DFT results

According to SCAN, Al₂BP₃ (#8) has a theoretical widest DOS gap near the Fermi level E_F of 1.294 eV and a theoretical energy separation between the highest filled and lowest empty states of 1.294 eV.

At the GGA-PBEsol level, IrRh₄ (101̄1) (#166) (9.3-Å-thick slab) shows an E_surf of 2.90 J/m^2.

According to GGA-PBEsol, Cu10Al3ZnGa2 (Amm2) has an E_form of -0.15 eV per atom.

At the r²SCAN level, a neutral vacant Zr site (VZr) (5-fold site) in Zr₅Sb₃Se (#193) (36-site supercell, all Δμ = 0 relative to the elemental phases) shows an energy of formation of 1.04 eV.

At the AM05 level, a neutral Al-on-Co antisite (AlCo) in Rh₂CoAl₄ (#123) (28-site supercell, all Δμ = 0 relative to the elemental phases) (remark: doubtful: it includes the strain energy of another functional's geometry) shows an energy of formation of 1.37 eV.

According to GGA-PBEsol, a neutral vacant Te site (VTe) (next to 3 W) in W₃MoS₆Te₂ (#156) (36-site supercell, all Δμ = 0 relative to the elemental phases) (remark: doubtful: it includes the strain energy of another functional's geometry) has an energy of formation of 1.30 eV.

At the vdW-DF3-opt2 level, Rh₂ZnIn₅ (0 0 1) (#84) (10.7-Å-thick slab) shows a mean density of states in a window of roughly ±0.2 eV centred on E_F of 0.503 states/eV per atom.

According to PBE0@PBE, MgZn₂O₃ (#119) has a theoretical widest DOS gap near the Fermi level E_F of 3.990 eV and a theoretical energy separation between the highest filled and lowest empty states of 3.990 eV. Measurements on MgZn2O3 (alloy, P63mc) find a band gap of 3.99 eV (film, optical transmission).